TM run on rhombohedral ordered Mg0.5Zn0.5S0.75Te0.25 in R3m, (0001) biaxial strain, ε = -0.75% (remark: doubtful: the cell isn't fully relaxed) finished: volume = 22.8 Å³ per atom
DFT-PBEsol run on orthorhombic Y3Zn2 in Cmmm (remark: without LO-TO splitting) finished: highest zone-center phonon frequency = 191 cm⁻¹
DFT-PBEsol run on HgZnSe2 in Cm, at 2 GPa finished: theoretical band gap = 0.00 eV
hybrid DFT (HSE06) run on tetragonal HfTiZnGa in I-4m2 finished: formation energy = -0.33 eV per atom
r²SCAN+D3(BJ) run on orthorhombic ordered CuSn0.5Ge0.5O3 in Pmm2 (remark: not the ground state; doubtful: two programs disagree under rVV10) finished: volume = 11.9 Å³ per atom
DFT (r2SCAN) run on WCoCuAl in P4mm finished: density of states within about 0.2 eV of the Fermi level = 0.495 states/eV per atom, mean Fermi velocity = 3.996 10⁵ m/s, Drude plasma energy (mean over directions) = 4.341 eV, resistivity times mean free path, ρλ (mean over directions) = 11.91 10⁻¹⁶ Ω m²
rSCAN run on C54 TiSi2, -2.4% strain applied along the [100] axis finished: density of states within about 0.2 eV of the Fermi level = 0.350 states/eV per atom
hybrid DFT (HSE06) run on trigonal Ga4Al2Sb3P3 in P3m1 finished: formation energy = -0.30 eV per atom
DFT-PBEsol run on rhombohedral CaZrBi2 in R-3m (remark: without LO-TO splitting) finished: highest zone-center phonon frequency = 183 cm⁻¹
rVV10 run on trigonal ZrSnS2Te2 in P3m1 finished: density of states within about 0.2 eV of the Fermi level = 0.281 states/eV per atom, shear modulus (Hill average) = 11.59 GPa, Young's modulus (Hill average) = 31.00 GPa, elastic constant C11 = 69.75 GPa, elastic constant C12 = 36.58 GPa, elastic constant C13 = 20.63 GPa
PET-OMAD-S (machine-learned potential) run on MgAg2SiSe4 in Pmn21 finished: formation energy = -0.48 eV per atom
DFT (r2SCAN) run on cubic PdGaSn in F-43m, in the PdAlSn lattice finished: mean distance to the nearest neighbour = 2.668 Å, mean distance from the Ga site to its 4 nearest neighbours = 2.668 Å
HSE06+D3(BJ) run on orthorhombic Cl in Fmmm, pressure: 2 GPa finished: volume = 25.4 Å³ per atom [experimental value: Cl (Cmce) at ambient pressure: volume = 29.05 Å³/atom (diffraction)]
GFN1-xTB (tight binding) run on trigonal Ga2AlPAs2 in P3m1 finished: bulk modulus = 60 GPa
PBEsol+D3 run on B2AsSb in P-4m2, -0.75% uniaxial strain along [001] finished: energy relative to the unstrained cell = 0.532 meV/atom, uniaxial stress, positive in tension = -1.444 GPa
DFT-PBEsol run on rhombohedral WZrC2 in R-3m finished: resistivity times mean free path, ρλ (in the basal plane) = 11.28 10⁻¹⁶ Ω m², resistivity times mean free path, ρλ (along c) = 13.84 10⁻¹⁶ Ω m²